[r2SCAN+rVV10] Ra7Ba2Bi2S6 in Imm2, #44: average volume per atom = 41 Å3/atom
[r2SCAN+D4] (Se4S4)(Cl2)4 in I4, #79: average volume per atom = 32 Å3/atom
[PBE] LaPdCd2 in Cmcm, #63: average volume per atom = 24 Å3/atom
[r2SCAN] BaPbTc2O6 in Fm-3m, #225: average volume per atom = 13 Å3/atom
[r2SCAN] Y2Cu15Al2 in R-3m, #166: average volume per atom = 14 Å3/atom
[HSEsol] TlAl3Te5 in Cm: average volume per atom = 34 Å3/atom
[PBEsol] AgAsO3 in P-1, #2: average volume per atom = 12 Å3/atom; vs experimental value: AgAsO3 (Pca21): volume 13.57 Å³/atom (diffraction)
[r2SCAN] CsNaS in P4/nmm: average volume per atom = 30 Å3/atom; vs experimental value: volume 30.43 Å³/atom (diffraction)
[r2SCAN+U] LiMo4O8 in P2, #3: average volume per atom = 11 Å3/atom
[r2SCAN] Mg2P2O7·2H2O in C2, #5: average volume per atom = 9 Å3/atom
[r2SCAN] K2NiO3 in C2/c, #15: average volume per atom = 15 Å3/atom
[r2SCAN+rVV10] ZrWTe in P4/nmm, #129: average volume per atom = 22 Å3/atom
[PBE] LaScTa2N5 in Cmcm: average volume per atom = 12 Å3/atom
[r2SCAN+rVV10] U2AsP in C2/c, #15: average volume per atom = 24 Å3/atom
[r2SCAN+rVV10] K3HgCl3 in Pm-3m, #221: average volume per atom = 35 Å3/atom
[r2SCAN] Li3Rh4Ga in Im-3m, #229: average volume per atom = 12 Å3/atom